{"formula": "rhombohedral CsLaO2", "sg": "R-3m", "xc": "GGA-PBEsol", "bulk modulus [GPa]": 72}
{"formula": "SnSiO4", "sg": "Cmmm", "case": "-1.5% biaxial strain in the (001) plane", "xc": "DFT-LDA", "energy relative to the unstrained cell [meV/atom]": 6.137, "mean in-plane stress, positive in tension [GPa]": -6.815}
{"formula": "rhombohedral lithium hydride (LiH)", "sg": "R3m", "case": "-3% isotropic strain within the (0001) plane", "xc": "BEEF-vdW", "volume [Å³/atom]": 7.6, "expt.": "unstrained LiH (Fm-3m): volume 8.45 Å³/atom (diffraction)"}
{"formula": "Heusler ScPd2In", "xc": "GGA-PBEsol", "remark": "without LO-TO splitting", "highest zone-center phonon [cm-1]": 214}
{"formula": "tetragonal ScCoNiB2", "sg": "I-4m2", "xc": "GGA-PBEsol", "volume [Å³/atom]": 9.9}
{"formula": "tetragonal silver metaniobate (AgNbO3)", "sg": "P4mm", "xc": "M05-2X", "calculated band gap [eV]": 6.16, "expt.": "AgNbO3 (phase not stated): band gap 2.9 eV"}
{"formula": "trigonal Ag2TlGaO4", "sg": "P-3m1", "xc": "GGA-PBEsol", "elastic constant C33 [GPa]": 354.5, "elastic constant C44 [GPa]": 8.30, "Poisson's ratio (Hill average)": 0.401}
{"formula": "monoclinic Ta2Li", "sg": "P21/m", "xc": "GGA-PBEsol", "density of states within about 0.2 eV of the Fermi level [states/eV per atom]": 1.052, "shear modulus (Hill average) [GPa]": 28.31, "Young's modulus (Hill average) [GPa]": 75.96, "Poisson's ratio (Hill average)": 0.342, "longitudinal speed of sound in a polycrystal [km/s]": 3.166, "transverse speed of sound in a polycrystal [km/s]": 1.553}
{"formula": "hexagonal AgTlS", "sg": "P-6m2", "xc": "GGA-PBEsol", "lowest optical phonon at the zone centre (negative if imaginary) [cm⁻¹]": 54.60}
{"formula": "orthorhombic tantalum monoboride (TaB)", "sg": "Cmcm", "xc": "GGA-PBEsol", "density of states within about 0.2 eV of the Fermi level [states/eV per atom]": 0.210, "mean Fermi velocity [10⁵ m/s]": 6.672, "shear modulus (Hill average) [GPa]": 227.5, "Young's modulus (Hill average) [GPa]": 546.0, "Poisson's ratio (Hill average)": 0.200, "longitudinal speed of sound in a polycrystal [km/s]": 6.510}
{"formula": "monoclinic Mg2La2Ag3AuIn2", "sg": "C2", "xc": "r²SCAN", "density [g/cm³]": 7.501, "mean distance to the nearest neighbour [Å]": 2.875, "lattice constant a [Å]": 6.098, "lattice constant b [Å]": 12.74, "lattice constant c [Å]": 6.138, "β of the conventional cell [°]": 92.37}
{"formula": "orthorhombic vanadium dioxide fluoride (VO2F)", "sg": "Imma", "xc": "HISS", "calculated band gap [eV]": 1.88}